Calculated properties

[HSE] Zn3Sn2O7 (zinc tin oxide) in Cmc2_1, cadmium atom occupying a zinc lattice site (site 2 of 2), site fraction 1/12: calculated widest gap near the Fermi level = 2.922 eV, calculated gap between filled and empty levels = 2.922 eV
[r²SCAN] TiVW in P4/nmm: calculated band gap = 0.00 eV
[vdW-DF] Ge2O3 in R-3: volume = 14.9 Å³/atom
[r2SCAN-L] Cu4Si (copper silicide) in I4/m, (110)-oriented surface, 7.9 Å slab: density of states within about 0.2 eV of the Fermi level = 0.326 states/eV per atom
[GGA-PBEsol] Nb4SnSe8 (niobium tin selenide) in F-43m, arsenic atom occupying a tin lattice site, site fraction 1/4 (remark: doubtful: the moment doesn't fit the electron count, so bands are partly filled on this k-mesh): net spin moment of the cell = 0.699 μB, largest spin moment on one atom = 0.165 μB
[r2SCANh] Ba6Al3InO12 (barium aluminum indium oxide) in Amm2 (remark: doubtful: it includes the strain energy of another functional's geometry): energy of mixing from Ba3In2O6 and Ba3Al2O6 in the I4/mmm structure = 3.299 meV/atom
[vdW-DF-cx] NbRhCo2 intermetallic in P4/mmm, copper atom occupying a rhodium lattice site, site fraction 1/8 (remark: doubtful: the cells may differ in a second way, such as a distortion that only some of them made, so their differences needn't come from the stated change): density of states within about 0.4 eV of the Fermi level = 0.949 states/eV per atom
[GGA-PBEsol] Ge6SnSe8, neutral tin antisite on the selenium site (next to 2 Ge and 1 Sn) in a sheet, 30-atom cell, μi = μi(pure element): defect formation energy = 1.38 eV
[N12] Cs2In2As2O in C2/m, tellurium atom occupying an arsenic lattice site, site fraction 1/8 (remark: doubtful: it includes the strain energy of another functional's geometry): substitution energy = -0.04 eV
[SOGGA] PrCrO4 in I41/amd, (110) surface, 7.7 Å film (remark: doubtful: the cell may not be fully relaxed): work function = 4.48 eV
[GGA-PBEsol] La2Rh3Zn intermetallic in P6_3/mmc, (10-10)-oriented surface, 14.5 Å slab: surface energy = 1.45 J/m2
[HSE] Ga3Al2NP4 in Cm, carbon atom occupying a phosphorus lattice site (site 1 of 4), site fraction 1/12: calculated widest gap near the Fermi level = 1.690 eV, calculated gap between filled and empty levels = 0.000 eV
[r²SCAN] anatase TiO2, hydrogen atom occupying an oxygen lattice site, x_H = 12.5%: lattice constant a = 3.795 Å, lattice constant c = 9.539 Å, mean distance from the doped site to its 3 nearest neighbours = 2.012 Å, change in volume per atom = 0.429 %
[GGA-PBEsol] Heusler Rh2NiSn, palladium atom occupying a rhodium lattice site, site fraction 1/16: lattice constant a = 6.112 Å, mean distance from the doped site to its 8 nearest neighbours = 2.654 Å, change in volume per atom = 0.223 %
[r²SCAN] CoNi2Ga6 intermetallic in P-3m1: density of states within about 0.4 eV of the Fermi level = 0.488 states/eV per atom
[SOGGA] alpha′-Ag3In in Pm-3m, zinc atom occupying a silver lattice site, site fraction 1/24 (remark: doubtful): density of states within about 0.4 eV of the Fermi level = 0.295 states/eV per atom
[r2SCAN+D3(BJ)] Sc2ZrO (scandium zirconium oxide) in P6_3/mmc, (10-10)-oriented surface, 5.4 Å slab: surface energy = 1.82 J/m2
[SCAN+rVV10] Y2IrSi2 in P4/mbm, (100) surface, 12.9 Å film: work function = 3.42 eV
[AM05] MnFeGa intermetallic in I4mm, nickel atom occupying an iron lattice site, x_Ni = 20%: density of states within about 0.4 eV of the Fermi level = 0.917 states/eV per atom, spin polarisation near the Fermi level = 14.87 %, net spin moment of the cell = 3.269 μB, largest spin moment on one atom = 1.049 μB
[r²SCAN] Y4Pd2Ag intermetallic in R-3m, (10-11)-oriented surface, 12.6 Å slab: mean distance to the nearest neighbour = 2.889 Å, distance between the film's outermost nuclei = 11.61 Å, shortest distance between two atoms = 2.770 Å
[PET-OMat-S (machine-learned potential)] BaTaSe3 (barium tantalum selenide) in P6_3/mmc, potassium atom occupying a barium lattice site, site fraction 1/6: substitution energy = 1.27 eV
[vdW-DF-cx] LiCl (lithium chloride) in P6_3/mmc: calculated widest gap near the Fermi level = 6.717 eV, calculated gap between filled and empty levels = 6.717 eV; vs experiment: LiCl (Fm-3m): band gap = 9.4 eV
[HSE] RhSn2 intermetallic in I4/mcm, arsenic atom occupying a tin lattice site, x_As = 6.25%: density of states within about 0.4 eV of the Fermi level = 0.316 states/eV per atom
[GW (G₀W₀@HSE06)] CaAl2O4 in P21/m, H substituting for O (site 3 of 4), 6.25% H: calculated widest gap near the Fermi level = 5.300 eV